DFT results

PBEsol predicts that SrIn3 in R-3m has a density of states within about 0.2 eV of the Fermi energy of 0.360 states/eV per atom, an average vF of 7.550 10⁵ m/s, an arithmetic mean of the Voigt and Reuss shear moduli of 11.04 GPa, an E_VRH of 29.83 GPa, a stiffness matrix element C11 of 60.39 GPa and a stiffness matrix element C12 of 29.22 GPa.
HSE06 predicts that copper gallium sulfide in P-4m2 (lattice parameters set to CuGaSe2 values) has a calculated energy band gap of 1.12 eV. In experiments on CuGaS2 (I-42d), the band gap is 2.53 eV (with an exciton binding energy of 29 meV added, extrapolated to 0 K, by photoluminescence, on a single crystal).
rVV10 predicts that TlHI2 in I4/mcm has a volume of 33.2 A^3/atom.
r²SCAN gives ordered Ta0.5Nb0.5N in Pmc21 a density of states within about 0.2 eV of the Fermi energy of 0.261 states/eV per atom.
PBEsol predicts that BeLi2Cl4 in I-42m (remark: doubtful) has a directionally averaged hole effective mass (harmonic mean) of 2.985 m0.
PBEsol+DMFT predicts that BaIrNiAu in R3m (lattice parameters set to BaIrNiCu values) has a max. long-lived d moment (PM state) of 0.123 μ_B, a largest unscreened (instantaneous) d-shell local moment of 1.006 μ_B and a mass enhancement factor of 1.226.
r2SCAN+rVV10 gives Zn3STe2 in Imm2 a volume of 24.9 A^3/atom.
WC predicts that ordered Rb2S0.5Se0.5 in P4/mmm ((001) in-plane biaxial strain of -1%) has a calculated lowest direct bandgap of 1.970 eV.